| compound | case | method | calculated electronic band gap [eV] | measured |
|---|---|---|---|---|
| orthorhombic GeSe | 2D sheet, 3-layer stack | DFT-LDA | 0.81 | GeSe (Pnma): band gap 1.26 eV (nanostructure, 4 layers, diffuse reflectance) |